Simulation summary

Ca2MgAsSb [Cmc21] by r2SCAN meta-GGA -> electron band mass 0.34 m0
Pt4NiCu5 [C2/m] by GGA-PBEsol -> compression modulus 219 GPa
ZrTi3V2Si6 [Pm], neutral Ti vacancy (next to 8 Si, 2 Ti and 2 V), 24-atom cell by r2SCAN meta-GGA -> average outward displacement of the defect's nearest neighbors -0.050 Å, maximum atomic displacement in the host lattice 0.171 Å
TiRu3Al2 [P4/mmm] by r²SCAN+D3(BJ)+SOC -> average DOS within approximately ±0.4 eV of the Fermi level 0.587 states/eV per atom
AlTiSiN (10-10) surface [P63mc], 4.9 Å thin film by GGA-PBEsol (remark: doubtful: a label or description may not fit the structure that was computed) -> E_vac − E_VBM 3.89 eV
Ti2AlC [R-3m] by r²SCAN+rVV10 -> average DOS within approximately ±0.4 eV of the Fermi level 0.387 states/eV per atom
Zr5Pb3Te [P63/mcm] by HSE03 -> average DOS within approximately ±0.4 eV of the Fermi level 0.407 states/eV per atom
Mg2Pt (1 0 1) surface [I4/mcm], 14.7 Å thin film by r²SCAN+SOC -> workfunction 3.86 eV
In2Ga2AsSb3 [Amm2] by DFT-LDA -> G_H 27.81 GPa, Young's modulus E in the Hill approximation 71.03 GPa, polycrystalline Poisson's ratio ν (Hill average) 0.277, empirically predicted hardness H_V 4.199 GPa
tetragonal CoSn$_2$ (cobalt distannide) [I4/mcm, tetragonal], sodium on the cobalt site, 1 in 8 by DFT-LDA (remark: doubtful: it includes the strain energy of another functional's geometry) -> substitutional energy 1.45 eV
CdGeO3 [C2/c] by GGA-PBEsol -> atomic volume 13.0 Å^3/atom; vs measured: volume 12.98 Å³/atom (diffraction)
Mn3Cr5Fe3Si5 [R3m] by r2SCAN meta-GGA (remark: doubtful) -> formation enthalpy -0.20 eV atom⁻¹
Sr9In3O2 [P-3m1], neutral indium on the strontium site (In_{Sr}) (12-fold site), calculated in a cell of 28 atoms by HSE12 -> average DOS within approximately ±0.4 eV of the Fermi level 0.592 states/eV per atom
TiNbPdZn [P4mm], neutral palladium vacancy (V_{Pd}), 32-atom cell, chemical potentials of the pure elements by PET-OMAD-S (machine-learned potential) -> energy of formation 2.10 eV
Sc4Co2Cu (0001) surface [R-3m], 14.1 Å thin film by HISS -> workfunction 2.86 eV
ordered MgSn0.5Si0.5N2 [I-4], (001) biaxial strain, ε_∥ = -1.5% by GGA-PBEsol -> computed largest energy gap near the Fermi level 2.162 eV, computed highest occupied to lowest unoccupied eigenvalue gap 2.162 eV
YIr4Ga6 (0 0 1) surface [I-42m], 4.6 Å thin film by PET-OMAD-S (machine-learned potential) -> surface energy per unit area 1.79 J/m2
La3Bi2Te (0 0 1) surface [Immm], 13.8 Å thin film by GGA-PBEsol -> average DOS within approximately ±0.2 eV of the Fermi level 0.569 states/eV per atom
rocksalt tin selenide [Fm-3m], yttrium at the tin position (Y_{Sn}), on 1 of 16 sublattice sites by r2SCAN meta-GGA -> lattice parameter along the a axis 6.025 Å, ⟨d⟩ from the doped site to its 6 NNs 2.910 Å, volume change per atom 0.135 %
MgTl2Cl4 [C2/m] by vdW-DF-C09 -> hole effective mass (harmonic mean over directions) 1.183 m0
Ca2AgAu3Ge2S8 [P2] by GGA-PBEsol -> computed energy band gap 0.66 eV
Sc2Hf2Pd9Pt3 [I4/mmm] by r2SCAN meta-GGA -> atomic volume 15.8 Å^3/atom
Al2SnO5 [Cmcm] by DD-PBE0 -> computed largest energy gap near the Fermi level 6.539 eV, computed highest occupied to lowest unoccupied eigenvalue gap 6.539 eV
RbScTe2 (11-20) surface [R-3m], 10.6 Å thin film by HSE06 hybrid DFT -> computed energy band gap 1.79 eV